{"formula": "CsGdSeS", "sg": "P2/c", "case": "2 + 2 superlattice", "xc": "MACE-MPA-0+D3(BJ) (machine-learned potential)", "formation energy from the elements [eV atom⁻¹]": -1.9}
{"formula": "Ba8PbGeP2", "sg": "P4/mmm", "case": "2 + 2 superlattice", "xc": "SG4", "remark": "doubtful: it includes the strain energy of another functional's geometry", "formation energy from the elements [eV atom⁻¹]": -0.6}
{"formula": "TaNbPd6", "sg": "P21/m", "case": "2 + 2 superlattice", "xc": "PBEsol", "formation energy from the elements [eV atom⁻¹]": -0.5}
{"formula": "BaPt2Cu2Au", "sg": "Cccm", "xc": "r2SCAN", "unit-cell edge length a [angstrom]": 5.656, "b-axis lattice constant [angstrom]": 9.472, "length of lattice vector c [angstrom]": 8.481, "mass density [g/cm³]": 12.45, "mean distance to the closest neighbouring atom [angstrom]": 2.724, "mean Cu–neighbor distance (8 nearest neighbors) [angstrom]": 2.709}
{"formula": "PbAt2", "case": "sheet, two layers, turned 180°, At over Pb", "xc": "HSE06", "computed lowest direct band-gap energy E_dir [eV]": 2.549}
{"formula": "CsKRbAu3As2", "sg": "R3m", "case": "1 + 1 superlattice", "xc": "PBEsol", "formation energy from the elements [eV atom⁻¹]": -0.5}
{"formula": "Ti3Ge", "sg": "Pm-3n", "xc": "rSCAN", "remark": "doubtful: it includes the strain energy of another functional's geometry", "formation energy from the elements [eV atom⁻¹]": -0.4}
{"formula": "Na4SiGeO6", "sg": "Cm", "case": "1 + 1 superlattice", "xc": "MACE-MPA-0 (machine-learned potential)", "bulk modulus [GPa]": 58}
{"formula": "antiperovskite Sc3InC", "sg": "Pm-3m", "xc": "PBEsol", "formation energy from the elements [eV atom⁻¹]": -0.7}
{"formula": "FeCo2Zn", "sg": "Fm-3m", "xc": "MACE-MPA-0 (machine-learned potential)", "atomic volume [Å³/atom]": 12}
{"formula": "FeRuAl2", "sg": "P4/mmm", "xc": "HSE06", "remark": "doubtful", "formation energy from the elements [eV atom⁻¹]": -0.5}
{"formula": "Ca2In2S5", "case": "atomically thin sheet", "xc": "LDA", "EA [eV]": 5.1}
{"formula": "HfNiAuAl", "sg": "P-3m1", "xc": "r2SCAN", "formation energy from the elements [eV atom⁻¹]": -0.6}
{"formula": "IrGe", "sg": "Pnma", "xc": "LAK", "DOS near EF (about ±0.4 eV) [states/eV per atom]": 0.487}
{"formula": "CdTiAl2", "sg": "P4/mmm", "xc": "HSE06", "DOS near EF (about ±0.4 eV) [states/eV per atom]": 0.278, "arithmetic mean of the Voigt and Reuss shear moduli [GPa]": 69.64, "Young's modulus (Voigt–Reuss–Hill average) [GPa]": 171.0, "C11 [GPa]": 199.0, "C12 [GPa]": 65.02, "C13 [GPa]": 55.24}
{"formula": "BaSrAu2Si2", "sg": "P-6m2", "case": "3 + 3 superlattice", "xc": "PBEsol", "formation energy from the elements [eV atom⁻¹]": -0.6}
{"formula": "Ag2ZnGeTe4", "sg": "I-4", "xc": "r2SCAN", "hole effective mass (harmonic mean over directions) [m₀]": 0.122}
{"formula": "TiNb", "sg": "Pmmn", "xc": "MACE-MPA-0 (machine-learned potential)", "atomic volume [Å³/atom]": 18}
{"formula": "MnFePtNi3", "sg": "Pmmm", "case": "2 + 2 superlattice", "xc": "r2SCAN", "remark": "doubtful: it includes the strain energy of another functional's geometry", "formation energy from the elements [eV atom⁻¹]": -0.1}
{"formula": "Nb2CoIrSi2", "sg": "P-4m2", "case": "2 + 2 superlattice", "xc": "PET-OMat-S (machine-learned potential)", "atomic volume [Å³/atom]": 16}
{"formula": "NbSeS", "sg": "R3m", "case": "1 + 1 superlattice", "xc": "r²SCAN+D3(BJ)", "DOS near EF (about ±0.4 eV) [states/eV per atom]": 0.700, "arithmetic mean of the Voigt and Reuss shear moduli [GPa]": 29.77, "Young's modulus (Voigt–Reuss–Hill average) [GPa]": 74.69, "C11 [GPa]": 171.8, "C12 [GPa]": 58.17, "C13 [GPa]": 8.25}
{"formula": "V6GaNi", "sg": "Pm-3", "case": "1 + 1 superlattice", "xc": "r2SCAN", "formation energy from the elements [eV atom⁻¹]": -0.2}
{"formula": "Ge2InGaBi2Se2", "sg": "P3m1", "case": "2 + 2 superlattice", "xc": "r²SCAN+D3(BJ)", "formation energy from the elements [eV atom⁻¹]": -0.2}
{"formula": "inverse Heusler Fe2NiGa", "xc": "LDA", "formation energy from the elements [eV atom⁻¹]": -0.2}
{"formula": "NbVTe4", "sg": "P-3m1", "case": "2 + 2 superlattice", "xc": "rev-vdW-DF2", "computed band gap Eg [eV]": 0.0}
{"formula": "YScTa2Ir4Sb4", "sg": "Pm", "case": "1 + 1 superlattice", "xc": "PBE0", "computed band gap Eg [eV]": 2.1}
{"formula": "Ti2Cu3Ag3", "sg": "P2_1/m", "case": "2 + 2 superlattice", "xc": "EAM (force field)", "arithmetic mean of the Voigt and Reuss shear moduli [GPa]": 31.24, "Young's modulus (Voigt–Reuss–Hill average) [GPa]": 85.86, "polycrystalline Poisson's ratio ν (Hill average)": 0.374, "polycrystalline longitudinal sound velocity [km/s]": 4.384, "vt (polycrystal) [km/s]": 1.965, "Debye temperature ΘD from the average sound velocity [K]": 263.8}
{"formula": "CeIrSi", "sg": "I4_1md", "xc": "PBEsol", "DOS near EF (about ±0.4 eV) [states/eV per atom]": 2.271}
{"formula": "ZrCuGeP", "sg": "P4/nmm", "xc": "PET-OMAD-S (machine-learned potential)", "arithmetic mean of the Voigt and Reuss shear moduli [GPa]": 79.91, "Young's modulus (Voigt–Reuss–Hill average) [GPa]": 199.5, "C11 [GPa]": 238.4, "C12 [GPa]": 98.99, "C13 [GPa]": 80.17, "C33 [GPa]": 200.8}
{"formula": "NaNbO3", "sg": "P4mm", "xc": "r2SCAN", "atomic volume [Å³/atom]": 12, "experiment": "NaNbO3 (Pbcm): volume 11.92 Å³/atom (diffraction)"}
{"formula": "Ti2SnC MAX phase", "sg": "P6_3/mmc", "xc": "LDA", "remark": "doubtful: it includes the strain energy of another functional's geometry", "formation energy from the elements [eV atom⁻¹]": -0.8}
{"formula": "SnPbBiSbO4Cl2", "sg": "Amm2", "case": "1 + 1 superlattice", "xc": "LDA", "CBM effective mass [m₀]": 0.34}